SrPd2Ge2 (I4/mmm), Ta at the Sr position (TaSr), 1/5 substitution / r2SCAN / unit-cell parameter a: 4.338 Å / cell length c: 10.18 Å / mean dopant-site bond length (CN = 18): 3.379 Å / volumetric strain based on volume per atom: -3.791 %
PbSn3Se4 (Cmmm) / r2SCAN / unit-cell parameter a: 8.576 Å / cell length b: 12.12 Å / cell length c: 4.285 Å
body-centered cubic tungsten / r2SCAN / unit-cell parameter a: 3.168 Å; vs measured: a = 3.16 Å (bcc, pyrolytic deposit)
lithium cyanide (Pnma) / HSE06 / unit-cell parameter a: 8.621 Å / cell length b: 3.695 Å / cell length c: 6.709 Å; vs measured: a = 8.73, b = 3.73, c = 6.52 Å (diffraction, on the paper's own axes)